First-principles data

We ran TASK on Na$_{2}$Rh (#225) (external pressure of 3 GPa) (remark: doubtful: the run may have ended in a false, metastable or unconverged electronic or spin state) and found that its density of states within about 0.2 eV of the Fermi level is 1.332 states/eV per atom, its mean Fermi velocity is 1.756 10⁵ m/s and its largest spin moment on one atom is 0.006 μB.
We ran r2SCAN meta-GGA on As$_{2}$TlO$_{4}$F (#12) (remark: doubtful: it relaxed to a cell whose proportions differ from the given one's by over 8%; without LO-TO splitting) and found that its highest zone-center phonon is 667 cm-1.
When MgCd$_{4}$SSe$_{4}$ (#160) (with the lattice vectors of MgZn$_{4}$SSe$_{4}$) is calculated with PET-OMAD-S (machine-learned potential), the lowest optical phonon at the zone centre (negative if imaginary) is -35.63 cm⁻¹.
We ran DFT (PBEsol) on Ta$_{2}$TiVN$_{4}$ (#99) and found that its volume is 9.8 Å³/atom.
When Sn$_{2}$Si$_{3}$C$_{3}$ (#6) (with the lattice vectors of Ge$_{2}$Si$_{3}$C$_{3}$) is calculated with PET-OMat-S (machine-learned potential) (remark: without LO-TO splitting), the highest zone-center phonon is 984 cm-1.
We ran GW (G₀W₀@r2SCAN) on Cs$_{2}$TlGaCl$_{6}$ (#225) and found that its computed band gap is 4.65 eV.
We ran HSE06+D3 on AgH$_{4}$MoNS$_{4}$ (#82) and found that its lattice constant a is 7.931 Å, its lattice constant c is 5.804 Å, its density is 3.184 g/cm³ and its mean distance to the nearest neighbour is 1.692 Å. In the lab, it shows a = 7.96 Å (powder diffraction).
We ran DFT (PBEsol) on MnNiGa (#107) and found that its volume is 11.9 Å³/atom.
When ScZn$_{3}$GaS$_{6}$ (#160) is calculated with MACE-MPA-0 (machine-learned potential), the bulk modulus is 62 GPa.
When MgHgZn$_{2}$Te$_{4}$ (#156) (-3% biaxial strain parallel to (0001), zero out-of-plane strain) is calculated with DFT (PBEsol) (remark: without LO-TO splitting), the highest zone-center phonon is 298 cm-1.
We ran r2SCAN+rVV10 on Mg2PtO4 (Pbam) (remark: doubtful) and found that its hole mass (harmonic mean over directions) is 2.796 m_e.
When HfNb$_{3}$P$_{4}$ (#221) is calculated with PET-OMAD-S (machine-learned potential), the lowest optical phonon at the zone centre (negative if imaginary) is -175.1 cm⁻¹.
We ran DFT-LDA on NaLiCdI4 (P2/m) (remark: doubtful) and found that its electron effective mass is 0.48 m_e.
We ran MACE-MPA-0+D3(BJ) (machine-learned potential) on La$_{2}$SSeH$_{2}$ (#164) and found that its formation energy is -1.71 eV/atom.
When molybdenum diarsenide (#12) (uniaxially strained by +1.5% along [001]) is calculated with HSE06 hybrid DFT, the computed band gap is 0.00 eV. Measurements on unstrained MoAs2 (C2/m) find a band gap of 0 eV (a metal, no gap).
We ran AM05 on LaTeF (#194) and found that its electron effective mass is 0.30 m_e.
When Ca3Cu2Ga (P4/mmm) is calculated with mBEEF, the density of states within about 0.2 eV of the Fermi level is 0.626 states/eV per atom.
We ran r2SCAN meta-GGA on VCrNi$_{8}$ (#83) (+2.4% (001) biaxial strain) and found that its lowest optical phonon at the zone centre (negative if imaginary) is 145.5 cm⁻¹.
We ran AM05 on Zr$_{3}$PtRh$_{2}$Zn$_{3}$ (#189) and found that its formation energy is -0.72 eV/atom.
We ran r2SCAN meta-GGA on WP2 (Cmc21) (+1% biaxial strain in the (100) plane) and found that its lowest optical phonon at the zone centre (negative if imaginary) is 158.5 cm⁻¹.
We ran HSE06 hybrid DFT on CrMo$_{2}$Pt$_{6}$Zn$_{3}$ (#65) (remark: not the ground state) and found that its magnetic moment is 0.29 μB/atom.
When Ag$_{3}$InGa$_{2}$Te$_{6}$ (#5) is calculated with BEEF-vdW, the volume is 33.7 Å³/atom.
When NiZrO3 (R-3) is calculated with TASK, the magnetic moment is 0.40 μB/atom.
We ran DFT (PBEsol) on Y4NO3 (Pm-3m) and found that its resistivity at 300 K is 16.0 μΩ cm.
When bismuthinite (bismuth sulfide) ([010]–[100] shear strain: +1.2%) is calculated with HSE06+D3 (remark: doubtful: the k-points may have missed a band edge, or a crossing of bands), the computed smallest direct gap is 2.145 eV. In experiments on Bi2S3 (Pnma), the smallest direct gap is 1.7 eV (electrodeposited film).
We ran rVV10 on WReS$_{3}$Te (#156) and found that its lowest optical phonon at the zone centre (negative if imaginary) is 19.41 cm⁻¹.
When TlInCl$_{4}$Br$_{2}$ (#1) is calculated with PET-OMat-S+D3(BJ) (machine-learned potential), the bulk modulus is 13 GPa.
We ran r2SCAN+D3(BJ) on Cu3PO4 (P-3m1) and found that its lattice constant a is 6.300 Å, its density is 5.369 g/cm³ and its mean distance to the nearest neighbour is 1.704 Å.
We ran r2SCAN meta-GGA on BaSr$_{2}$Zn$_{3}$O$_{6}$ (#5) (remark: without LO-TO splitting) and found that its highest zone-center phonon is 642 cm-1.
We ran SCAN on LaPdGa$_{3}$ (#107) (remark: doubtful: it includes the strain energy of another functional's geometry) and found that its formation energy is -0.86 eV/atom.
We ran PET-MAD-S 1.6 (machine-learned potential) on tantalum monoxide (#129) and found that its volume is 11.3 Å³/atom. Measurements on TaO (Fm-3m) find a volume of 10.50 Å³/atom (diffraction).
When SnPbGe$_{3}$Si$_{3}$ (#6) (-2% (001) biaxial strain) is calculated with PET-OMAD-S (machine-learned potential), the energy relative to the unstrained cell is 7.087 meV/atom and the mean in-plane stress, positive in tension is -2.286 GPa.